hafnium tribromide in P6_3/mcm, No. 193 by r²SCAN+rVV10 => E_f -1.48 eV atom⁻¹
lutetium oxyfluoride in P4/nmm, No. 129, interstitial sodium by r²SCAN, against HSE06's band edges => E_C − E_D 0.38 eV, deepest defect level measured from the nearest band edge 0.38 eV
SnLa3N in Pm-3m, No. 221 by r²SCAN => E_f -1.15 eV atom⁻¹
AlCoO3 in R3c, No. 161 by r²SCAN0 => V/N 8.3 A^3/atom
Al4MgAs4Te in Cmc2_1, No. 36, (5 1 0) surface by r²SCAN+rVV10 => γ_surf 0.77 J m⁻²
Na2LiGe3Se2S4 in P-1 by HSE => calculated E_g 2.67 eV
CaSrBN2Cl in Pnma, No. 62 by r²SCAN => V/N 18.3 A^3/atom
Os2WC2 in P6_3/mmc, No. 194 by r²SCAN => mass per unit volume 17.80 g/cm3, crystal binding energy relative to isolated atoms 7.62 eV atom⁻¹, electronic density of states at the Fermi level N(E_F) 0.525 per eV per atom
NaCa3AlAs2Se2 in P2/m by r²SCAN+rVV10 => V/N 24.3 A^3/atom
RhAuBi2 in P-3m1 by r²SCAN => V/N 23.4 A^3/atom
Bi2Ge3Te6 in R-3m, No. 166 by r²SCAN+rVV10 => E_f -0.13 eV atom⁻¹; vs observed: formation enthalpy = -266.9 kJ/mol (powder, 298 K, EMF of concentration cells)
La16OTe31 in Cm by r²SCAN => net magnetic moment μ 0.00 μ_B/atom